First-principles data

LDA (VWN) gives CGaTi$_{3}$ [Pm-3m, no. 221] a density of states within about 0.2 eV of the Fermi level of 0.634 states/eV per atom.
DFT (PBEsol) gives Ti3Sn [Pmmn] (+2% uniaxial strain along [001], other dimensions held) a density of states within about 0.2 eV of the Fermi level of 1.117 states/eV per atom, an energy relative to the unstrained cell of 3.989 meV/atom and a uniaxial stress, positive in tension of 4.009 GPa.
HSE06+BSE gives C$_{8}$H$_{2}$F$_{4}$O$_{4}$ [C2/m, no. 12] (at 4.5 GPa) a binding energy of the lowest direct exciton of 2.605 eV, an energy of the lowest bright exciton of 3.161 eV and a refractive index at 589 nm with excitons of 1.772.
MEAM (force field) gives Cu$_{13}$Pd$_{2}$ [P-1, no. 2] (+1.5% biaxial strain in the (001) plane) an energy relative to the unstrained cell of 2.716 meV/atom and a mean in-plane stress, positive in tension of 2.382 GPa.
hybrid DFT (HSE06) predicts that Nb3S2 [I4/mmm] (remark: doubtful: it includes the strain energy of another functional's geometry) has a formation energy of -0.87 eV/atom.
DFT-LDA predicts that Hg$_{3}$Mn$_{2}$Se$_{2}$Te$_{3}$ [C2/m, no. 12] has a density of states within about 0.2 eV of the Fermi level of 0.363 states/eV per atom, a spin polarisation near the Fermi level of 20.76 % and a largest spin moment on one atom of 3.344 μB.
DFT (r2SCAN) gives Li6H2ClF3 [Cm] a formation energy of -1.99 eV/atom.
hybrid DFT (HSE06) predicts that Cd$_{6}$S$_{5}$Se [R3m, no. 160] (at 2 GPa) has a calculated band gap of 1.82 eV.
DFT (PBEsol) predicts that OTi$_{6}$ [P-31m, no. 162] (-1% uniaxial strain along [0001]) has a density of states within about 0.2 eV of the Fermi level of 0.737 states/eV per atom, an energy relative to the unstrained cell of 0.972 meV/atom and a uniaxial stress, positive in tension of -2.240 GPa.
HSEsol predicts that AgRh$_{5}$ [Cmmm, no. 65] has a volume of 13.7 Å³/atom.
DFT (r2SCAN) gives CMo$_{2}$P$_{2}$Sr$_{2}$ [C2/m, no. 12] a volume of 20.1 Å³/atom.
DFT-LDA gives Ba$_{2}$O$_{6}$PdZr [Fm-3m, no. 225] (remark: doubtful) an electron effective mass of 0.38 m_e.
GW (G₀W₀@r²SCAN) predicts that O$_{6}$Sc$_{2}$Sr$_{3}$ [I4/mmm, no. 139] (+2.25% shear strain between [100] and [001]) has a calculated smallest direct gap of 4.069 eV.
DFT (PBEsol) gives NbTaW4CN5 [Pm] a volume of 10.3 Å³/atom.
MS0 predicts that FeSi$_{2}$Zr$_{2}$ [C2/m, no. 12] (remark: doubtful: it includes the strain energy of another functional's geometry) has a formation energy of -0.73 eV/atom.
hybrid DFT (HSE06) gives TiRh2Al5 [P2/m] a density of states within about 0.2 eV of the Fermi level of 0.349 states/eV per atom, a shear modulus (Hill average) of 68.87 GPa, a Young's modulus (Hill average) of 179.2 GPa, a Poisson's ratio (Hill average) of 0.301, a longitudinal speed of sound in a polycrystal of 6.616 km/s and a transverse speed of sound in a polycrystal of 3.531 km/s.
HISS predicts that Ba$_{5}$Mg [Cmmm, no. 65] has a bulk modulus of 9 GPa.
DFT (r2SCAN) gives AgGaO$_{4}$Zn$_{2}$ [Aem2, no. 39] a volume of 12.7 Å³/atom.
vdW-DF2 gives Co$_{2}$NiPt$_{4}$Ru [P2/m, no. 10] (remark: doubtful: it includes the strain energy of another functional's geometry) a formation energy of 0.15 eV/atom.
HISS gives O$_{6}$RuSrTe [P312, no. 149] (-0.75% biaxial strain in the (0001) plane) a magnetic moment of 0.22 μB/atom.
LAK predicts that Fe$_{2}$Sn$_{4}$Zn [R-3m, no. 166] (remark: not the ground state) has a density of states within about 0.2 eV of the Fermi level of 0.418 states/eV per atom, a spin polarisation near the Fermi level of -21.07 % and a largest spin moment on one atom of 2.480 μB.
rVV10 gives C12H14MnN4O14 [P-1] (at 1 GPa) (remark: doubtful; without LO-TO splitting) a highest zone-center phonon of 3545 cm-1.
SCAN gives CHfNTi [R3m, no. 160] a volume of 10.9 Å³/atom.
DFT (r2SCAN) gives BiCsInNa [R3m, no. 160] a formation energy of -0.36 eV/atom.
SevenNet-l3i5+D3(BJ) (machine-learned potential) gives 3R-copper indium oxide (remark: without LO-TO splitting) a highest zone-center phonon of 636 cm-1. When CuInO2 (R-3m) is measured, the highest zone-centre phonon is 678 cm⁻¹ (3-layer polytype, powder, Raman).
OFR2 predicts that Mn3In2Si [Cmmm] has a calculated band gap of 0.00 eV.
MS1 predicts that ordered Mg$_{0.5}$Cd$_{0.5}$S [P3m1, no. 156] (+2% biaxial strain in the (10-10) plane) has an electron effective mass of 0.23 m_e.
hybrid DFT (HSE06) predicts that SSbSc [P4/nmm, no. 129] (+4.5% uniaxial strain along [001], other dimensions held) has a density of states within about 0.2 eV of the Fermi level of 0.077 states/eV per atom.
PBEsol+DMFT predicts that CdLa$_{2}$MnO$_{6}$ [R3, no. 146] (R3 order with 43% unlike pairs) has a largest lasting moment of a d shell in the paramagnet of 2.976 μB and a largest instantaneous moment of a d shell of 3.175 μB.
TM gives CuHgTa [P4/nmm, no. 129] a calculated band gap of 0.00 eV.
r²SCAN+D3(BJ) predicts that MoSe$_{10}$Ta$_{4}$ [Cm, no. 8] has a lattice constant a of 18.89 Å, a lattice constant b of 3.419 Å, a lattice constant c of 10.19 Å, a density of 8.200 g/cm³, a mean distance to the nearest neighbour of 2.566 Å and a β of the conventional cell of 97.86 °.
hybrid DFT (HSE06) predicts that Ni4InSn2Sb [I4/mmm] (remark: doubtful: the k-mesh, or the interpolation on it, may be too coarse) has a density of states within about 0.2 eV of the Fermi level of 0.530 states/eV per atom.